formula & space group & case & theory & remark & result & expt. \\
\hline
Co6PdPt & No. 123 & uniaxially strained by +3.6% along [110] & EAM (force field) & - & volume 12.2 Å³ per atom & - \\
ordered Cu2Zn0.5Hg0.5SnSe3Te & No. 8 & uniaxially strained by +1.5% along [010] & HSE03 & - & calculated band gap 0.23 eV & - \\
ordered Au2SiTe0.5Se2.5 & No. 8 & - & HSE06 & - & volume 27.3 Å³ per atom & - \\
Al5CoIrTa & No. 1 & - & MACE-MPA-0 (machine-learned potential) & doubtful: it relaxed to a cell whose proportions differ from the given one's by over 8% & formation energy -0.40 eV per atom & - \\
Cd4HgMgSe4Te2 & No. 25 & at 1.5 GPa & PET-OMat-S (machine-learned potential) & - & volume 30.6 Å³ per atom & - \\
AgF5Rb2 & No. 123 & - & v2-sregTM & - & density of states within about 0.2 eV of the Fermi level 0.645 states/eV per atom & - \\
BaNaP & No. 216 & - & LDA & - & shear modulus (Hill average) 12.70 GPa; Young's modulus (Hill average) 33.84 GPa; elastic constant C11 61.84 GPa; elastic constant C12 19.43 GPa; elastic constant C44 8.90 GPa & - \\
Pd7Sn3 & No. 12 & (001)-plane biaxial strain: +3% & r2SCAN & - & volume 16.9 Å³ per atom & - \\
Ir2MgNiZn2Zr3 & No. 38 & - & PBEsol & - & formation energy -0.56 eV per atom & - \\
Bi2CuK4Rb & No. 166 & - & AM05 & - & calculated band gap 0.25 eV & - \\
ordered Cd0.375Hg0.125Zn0.5Se & No. 160 & at 1.5 GPa & SevenNet-0 (machine-learned potential) & - & volume 26.0 Å³ per atom & - \\
MgSeTe2Zn2 & No. 156 & - & PBEsol & - & mean electron effective mass 0.10 electron masses & - \\
AsHf6Sb2 & No. 189 & - & HISS+SOC & - & calculated band gap 0.00 eV & - \\
t-Se & - & +3% [11-20]/[0001] shear strain & r²SCAN+D3(BJ) & doubtful: it relaxed to a cell whose proportions differ from the given one's by over 8% & onset of strong absorption (10 per μm) 1.629 eV; reflectance at 589 nm 34.64 %; refractive index at 589 nm 3.764; extinction coefficient at 589 nm 0.585; refractive index at 193 nm 1.673; extinction coefficient at 193 nm 1.163 & unstrained Se (P3121): refractive index = 3 (at 589 nm, in the basal plane, 298 K) \\
Al3As2Se & No. 164 & - & PBEsol & - & volume 18.5 Å³ per atom & - \\
MnSbS2Br & C2/m & -2% biaxial strain in the (001) plane & HSEsol & - & largest spin moment on one atom 4.531 μB & - \\
NpS & Fm-3m & - & LDA+SOC & - & density of states within about 0.2 eV of the Fermi level 2.676 states/eV per atom; largest spin moment on one atom 2.556 μB; largest orbital moment on one atom, in size 2.650 μB & ordered moment = 0.9 μB (for Np) \\
AgCNO & No. 8 & - & r2SCAN & doubtful: it includes the strain energy of another functional's geometry & energy relative to the Cmcm order 30.37 meV/atom & - \\
CrFe3 & P-6m2 & - & PET-OMat-S (machine-learned potential) & - & bulk modulus 182 GPa & - \\
CsCl-type CoSi & - & uniaxially strained by +0.8% along [001] & rSCAN & - & calculated band gap 0.00 eV & - \\
C3GaNb4 & No. 194 & +1.6% biaxial strain in (0001), no Poisson relaxation & PET-MAD-S 1.6 (machine-learned potential) & - & energy relative to the unstrained cell 8.972 meV/atom; mean in-plane stress, positive in tension 6.835 GPa & - \\
EuGe3 & No. 194 & - & PBEsol & - & density of states within about 0.2 eV of the Fermi level 0.579 states/eV per atom; spin polarisation near the Fermi level 31.44 %; largest spin moment on one atom 6.467 μB & - \\
Nb2PtS8Ti & No. 156 & at 1.5 GPa & HSE06+D3(BJ) & - & calculated band gap 0.00 eV & - \\
Ru7V & No. 225 & lattice fixed to that of VNi7 & PBEsol & - & shear modulus (Hill average) 345.4 GPa; Young's modulus (Hill average) 910.5 GPa; elastic constant C11 1104 GPa; elastic constant C12 700.3 GPa; elastic constant C44 494.7 GPa; Poisson's ratio (Hill average) 0.318 & - \\
V2W2S7Te & P3m1 & - & OFR2 & - & net magnetic moment 0.15 μB per atom & - \\
BiSbU & No. 129 & (100)-plane biaxial strain: +3.6% & r2SCAN & doubtful: the cells may be in different spin or electronic states, so their differences needn't come from the stated change & net magnetic moment 0.73 μB per atom & - \\
Mg4GaSn5 & P4/mmm & +3% uniaxial strain along [110] & MS-PBEl & - & calculated band gap 0.00 eV & - \\
In9Ni5Pd & No. 157 & - & PET-OMat-S (machine-learned potential) & - & bulk modulus 91 GPa & - \\
CuFeBi & P4/nmm & +1.6% uniaxial strain along [001] & vdW-DF-C09 & - & density of states within about 0.2 eV of the Fermi level 0.391 states/eV per atom; spin polarisation near the Fermi level -6.90 %; largest spin moment on one atom 2.454 μB & - \\
CuIr3Si4Zr2 & No. 115 & (001)-plane biaxial strain: +2% & MACE-MPA-0 (machine-learned potential) & - & volume 16.0 Å³ per atom & - \\
Co4Ga & No. 87 & (001)-plane biaxial strain: -3.6% & MACE-MPA-0 (machine-learned potential) & - & energy relative to the unstrained cell 23.81 meV/atom; mean in-plane stress, positive in tension -10.23 GPa & - \\
BMn3 & No. 62 & lattice fixed to that of Mn3C & r2SCAN & - & mean distance to the nearest neighbour 2.008 Å; mean distance from the B site to its 6 nearest neighbours 2.016 Å & - \\